Computed values

Compound; Symmetry; Theory; Remark; Result; experimental value
AgGeTeO6; C2/c; HSE06; -; sizes of the largest moments within atomic spheres (Ag) 0.56 μB; -
Ba2LaCo2TaO8; P2/m; HSE06; -; sizes of the largest moments within atomic spheres (Co) 2.50 μB; -
K3Mn2Br8; R-3m; HSE06; -; sizes of the largest moments within atomic spheres (Mn) 4.24 μB; -
CrPaSiO6; P-31c; HSE06; -; sizes of the largest moments within atomic spheres (Cr) 2.53 μB; -
V2OF7; Pc; HSE06; -; sizes of the largest moments within atomic spheres (V) 0.73 μB; -
Gd5Mo2O12; P1; HSE06; -; "sizes of the largest moments within atomic spheres (Gd) 6.88 μB; sizes of the largest moments within atomic spheres (Mo) 0.63 μB"; -
V3O3(PO4); R3m; HSE06; -; sizes of the largest moments within atomic spheres (V) 1.52 μB; -
Al2VBr8; C2/c; HSE06; -; sizes of the largest moments within atomic spheres (V) 2.59 μB; -
Nb8O3(PO4)(P2O7)7; P1; HSE06; -; sizes of the largest moments within atomic spheres (Nb) 0.49 μB; -
PrCrTeO6; P-31c; HSE06; 4f moments left out; sizes of the largest moments within atomic spheres (Cr) 2.46 μB; -
ZnTiV(PO4)3; Cc; HSE06; -; sizes of the largest moments within atomic spheres (V) 1.50 μB; -
Sr2MnGaO5; Fmmm; HSE06; -; sizes of the largest moments within atomic spheres (Mn) 3.24 μB; Sr2MnGaO5 (Ima2): ordered moment = 3.16 μB (for Mn, neutron powder diffraction)